When Zn6S5Se (P3m1, No. 156) is calculated with PBEsol, the volume is 19.7 Å³ per atom.
We ran PBE on Ti2PbCaO6 (P4mm, No. 99) and found that its volume is 13.4 Å³ per atom.
We ran MACE-MPA-0 (machine-learned potential) on cesium carbonate (Cs2CO3) (P6_3/mcm, No. 193) and found that its volume is 21.7 Å³ per atom. Measurements on Cs2CO3 (P21/c) find a volume of 21.21 Å³/atom (diffraction).
We ran PBEsol on NbTi2TaSi8 (Amm2, No. 38) and found that its volume is 14.2 Å³ per atom.
We ran PBE on double perovskite MoNiBa2O6 and found that its volume is 13.4 Å³ per atom. Experimentally, it has a volume of 13.03 Å³/atom (diffraction).
We ran PBEsol on vanadyl phosphate (VPO5) (C2/c, No. 15) and found that its volume is 11.4 Å³ per atom. Experimentally, VPO5 (Pnma) has a volume of 11.87 Å³/atom (diffraction).
When Fe4Co3Pd (P4/mmm) (P4/mmm order with 33% unlike pairs) is calculated with EAM (force field), the volume is 11.8 Å³ per atom.
We ran PBE on CSi3O8 (Cmmm) and found that its volume is 7.8 Å³ per atom.